DFT results

According to PBE+D3, sodium bromate in P213, No. 198 has a bulk modulus of 30 GPa. As measured, it has a bulk modulus of 29.71 GPa (cubic, single crystal, 300 K, Hill average of single-crystal constants, adiabatic, ultrasonic pulse).
According to r2SCAN+rVV10, brownmillerite dicalcium ferrite has a volume of 12.2 Å³ per atom. As measured, it has a volume of 12.40 Å³/atom (diffraction).
At the MS2 level, lead tetraborate in Pmn21, No. 31 shows a lattice constant a of 10.833 Å, a lattice constant b of 4.446 Å and a lattice constant c of 4.235 Å. As measured, PbB4O7 (Pmn21) has a = 10.86, b = 4.463, c = 4.251 Å (293 K, diffraction, on the paper's own axes).
According to r2SCAN, Pd(IO3)2 in Pbca has a lattice constant a of 6.016 Å, a lattice constant b of 6.127 Å and a lattice constant c of 14.851 Å. In experiments on it, a = 5.839, b = 6.037, c = 15.071 Å (293 K, diffraction, on the paper's own axes).
At the vdW-DF3-opt2 level, CoSc2 in I4/mcm, No. 140 shows a net moment of 0.00 μB per atom.
According to revPBE, Cs2MgSe8Sn3 in P212121, No. 19 (remark: it relaxed far from the starting structure) has a computed band gap of 1.57 eV. Measurements on it find a band gap of 1.92 eV (orthorhombic).
According to r2SCAN+rVV10, silicon(IV) iodide in Pa-3, No. 205 has an energy of formation of -0.40 eV per atom. In the lab, it shows a formation enthalpy of -0.398 eV/atom.
At the optB86b-vdW level, cobalt disulphide in Pa-3, No. 205 shows an energy of formation of -0.47 eV per atom. Measurements on it find a formation enthalpy of -36.6 kcal/mol, or -0.529 eV/atom (pyrite, 298 K).
At the PBEsol level, CdCl2-type nickelous chloride shows a lattice constant a of 3.421 Å and a lattice constant c of 18.115 Å. Experiment gives NiCl2 (R-3m) a = 3.481, c = 17.3 Å (CdCl2 type, 298 K).
According to PBE, cyanospinel dipotassium tetracyanozincate has a volume of 23.2 Å³ per atom. In the lab, it shows a volume of 22.41 Å³/atom (diffraction).
At the HSE06 level, caesium iodate in R3m, No. 160 shows a computed band gap of 4.56 eV. When it is measured, the band gap is 4.2 eV (powder).
At the r2SCAN+D4 level, potassium orthotungstate in C2/m, No. 12 shows a lattice constant a of 12.334 Å, a lattice constant b of 6.055 Å, a lattice constant c of 7.494 Å and a cell angle β of 115.59 degrees. In experiments on it, a = 12.39, b = 6.105, c = 7.56 Å (crystal structure determination, on the paper's own axes).
According to HSE06, MgO5Te2 in Pbcn, No. 60 has a computed least direct gap of 3.40 eV.
At the RPBE level, chromium gallium carbide in P63/mmc, No. 194 shows an elastic constant C33 of 288 GPa, an elastic constant C44 of 110 GPa and an elastic constant C66 of 109 GPa.
According to PBEsol, monoclinic bismuth iron molybdate (remark: in its own antiferromagnetic order) has a net moment of 0.00 μB per atom.
According to LAK, rhombohedral perovskite lanthanum aluminium oxide has a computed least direct gap of 4.57 eV. In experiments on it, the band gap is 5.6 eV (single crystal, optical measurement).
According to r2SCAN+rVV10, FeB-type titanium monoboride has a lattice constant a of 6.092 Å, a lattice constant b of 3.044 Å and a lattice constant c of 4.549 Å. As measured, TiB (Pnma) has a = 6.12, b = 3.06, c = 4.56 Å (diffraction, on the paper's own axes).
According to G0W0 from r2SCAN, AsNaS2 in P21/c, No. 14 (with r2SCAN cell and atomic positions) has a computed least direct gap of 2.57 eV. In the lab, AsNaS2 (P21/c) shows a band gap of 2.23 eV.
According to HSE06, tetragonal lutetium lithium fluoride has a computed band gap of 9.97 eV. In the lab, it shows a band gap of 10.4 eV (scheelite, single crystal).
According to B3LYP, orthorhombic molybdic anhydride (r2SCAN+rVV10 optimized structure) (remark: it relaxed far from the starting structure) has a computed band gap of 3.63 eV. Experimentally, MoO3 (Pnma) has a band gap of 3.2 eV (orthorhombic alpha-MoO3).
According to SCAN, potassium tetrathioantimonate in Cmc21, No. 36 has an energy of formation of -1.05 eV per atom.
According to G0W0 from PBE, pyrite-type zinc disulfide (with r2SCAN cell and atomic positions) has a computed band gap of 2.45 eV. Experiment gives it a band gap of 2.7 eV.
At the r2SCAN0 level, beta-plumbous fluoride shows an energy of formation of -2.57 eV per atom. As measured, it has a formation enthalpy of -2.3359 eV/atom (beta).
According to B3LYP, livingstonite HgS8Sb4 (remark: it relaxed far from the starting structure) has a computed band gap of 3.08 eV. Measurements on it find a band gap of 1.68 eV (powder, diffuse reflectance absorption edge).
At the SCAN level, chromous fluoride in P21/c, No. 14 shows an energy of formation of -2.71 eV per atom. Measurements on it find a formation enthalpy of -778 kJ/mol (298 K).
According to B3LYP, Au3Hf in Pmmn, No. 59 has an energy of formation of -0.47 eV per atom.
At the r2SCAN+D4 level, K4Nb2S11 in Pca21, No. 29 shows a lattice constant a of 13.171 Å, a lattice constant b of 7.436 Å and a lattice constant c of 17.938 Å. When K4Nb2S11 (Pca21) is measured, a = 13.107, b = 7.471, c = 17.966 Å (293 K, diffraction, on the paper's own axes).
According to PBE, hexagonal chromium(I) hydride has a lattice constant a of 2.674 Å and a lattice constant c of 4.344 Å. In the lab, CrH (P63/mmc) shows a = 2.727 Å (hcp).
At the HSE06 level, spinel zinc gallium oxide in Fd-3m, No. 227 shows a computed band gap of 4.39 eV.
At the RPBE level, rock-salt RbBr in Fm-3m (remark: of the electrons alone, at long wavelengths) shows a refractive index of 1.52 and a birefringence of 0.000. Experimentally, it has a refractive index of 1.5646 (rock-salt, at 486 nm).
According to vdW-DF2, strontium tetraborate in Pmn21, No. 31 has a lattice constant a of 10.901 Å, a lattice constant b of 4.511 Å and a lattice constant c of 4.327 Å. Experiment gives it a = 10.724, b = 4.447, c = 4.239 Å (diffraction, on the paper's own axes).
At the QSGW with the vertex level, antimony sulfide bromide in Pnma, No. 62 (r2SCAN+rVV10 optimized structure) shows a computed least direct gap of 2.97 eV. In experiments on it, the band gap is 2.22 eV (SbSI type).